LDA gives ordered In₀.₅Ga₀.₅P (space group P3m1, trigonal) (remark: without LO-TO splitting) a highest zone-center phonon of 375 cm-1. As measured, In0.5Ga0.5P (alloy, F-43m) has a highest zone-centre phonon of 372 cm⁻¹ (infrared transmission).